Al1 In3 P3 Sb1 in Pmm2; PBEsol; volume per atom: 26 A^3/atom
Hg3 S1 Te2 in P3m1; PBE; volume per atom: 33 A^3/atom
Ta1 W1 in Cmmm; PBEsol; volume per atom: 17 A^3/atom
Ni5PtSi3 in Amm2; AM05 (remark: doubtful: it relaxed to a cell whose proportions differ from the given one's by over 8%); volume per atom: 11 A^3/atom
ordered Sc0.6In0.4N in C2/m; PET-MAD-S 1.6 (machine-learned potential); volume per atom: 12 A^3/atom
Ge2 Mo1 Si2 W1 in Amm2; MACE-MPA-0 (machine-learned potential); volume per atom: 14 A^3/atom
Nb1 O4 Ti1 in Cmmm; PBEsol; volume per atom: 11 A^3/atom
Co1 Ni1 Si4 in R-3m; PBEsol; volume per atom: 13 A^3/atom
ordered Ti0.5Zr0.5O2 in I-4m2; SevenNet-0 (machine-learned potential); volume per atom: 13 A^3/atom
M'-LuTaO4 in P2/c; BLYP (remark: doubtful: it relaxed to a cell whose proportions differ from the given one's by over 8%); volume per atom: 13 A^3/atom; vs experimental value: volume 11.92 Å³/atom (diffraction)
InGa2AlP4 in Pm; LDA; volume per atom: 21 A^3/atom
Sc4AlInN6 in Cm; PBEsol; volume per atom: 11 A^3/atom
Ga1 In1 O6 Sc2 in R3; PBE; volume per atom: 12 A^3/atom
Cd6 S1 Se1 Te4 in P3; BLYP; volume per atom: 36 A^3/atom
Bi1 Na1 S2 in R-3m; MACE-MPA-0 (machine-learned potential); volume per atom: 24 A^3/atom
LaAlO3 in Imma; MACE-MPA-0 (machine-learned potential); volume per atom: 11 A^3/atom; vs experimental value: LaAlO3 (Pm-3m): volume 11.11 Å³/atom (diffraction)
Ge1 O6 Si1 Sn1 in P1; r²SCAN; volume per atom: 14 A^3/atom
Ba2 N1 in R-3m; r²SCAN; volume per atom: 35 A^3/atom; vs experimental value: volume 35.03 Å³/atom (293 K, diffraction)
ordered Hf0.25Zr0.75O2 in I-42m; PBEsol (remark: doubtful); volume per atom: 11 A^3/atom
beta-HGaO2; PBE; volume per atom: 8 A^3/atom; vs experimental value: HGaO2 (Pnma): volume 8.19 Å³/atom (diffraction)
ordered NiGe0.5Si0.5 in Pmc2_1; PBE; volume per atom: 13 A^3/atom
cristobalite SiO2 in P4_12_12; SevenNet-l3i5 (machine-learned potential); volume per atom: 15 A^3/atom; vs experimental value: volume 14.35 Å³/atom (diffraction)
Bi1 Mg2 O12 Sb3 in Cmm2; PBEsol; volume per atom: 12 A^3/atom
rhombohedral K2Sn2O3; MACE-MPA-0 (machine-learned potential); volume per atom: 23 A^3/atom; vs experimental value: volume 21.28 Å³/atom (diffraction)